Computed values

formula & symmetry & observed & functional & atomic volume [A^3/atom] \\
\hline
Nb2RhPd & P4/mmm, no. 123 & - & r2SCAN & 16 \\
YZr2Pb & Cmcm, no. 63 & - & r2SCAN & 26 \\
AuZn5 & Cm, no. 8 & - & r2SCAN & 15 \\
RaSm2Mn2O7 & I4/mmm, no. 139 & - & r²SCAN+U & 13 \\
RbPaN2 & R-3m, no. 166 & - & r2SCAN & 19 \\
NbRh3 & P63/mmc, no. 194 & NbRh3 (Pm-3m): volume 14.43 Å³/atom (diffraction) & r2SCAN & 14 \\
Y3ZrRh4 & P4/mmm, no. 123 & - & r2SCAN & 19 \\
Sr8In2Sn & C2/m, no. 12 & - & r2SCAN & 41 \\
Cu2MnGeS4 & I-42m, no. 121 & - & r2SCAN & 19 \\
Mg2TiIn4 & I4/mmm, no. 139 & - & r2SCAN & 23 \\
TiRhIrIn & I-4m2, no. 119 & - & r2SCAN & 16 \\
YNi2Pt3 & P6/mmm, no. 191 & - & r2SCAN & 16 \\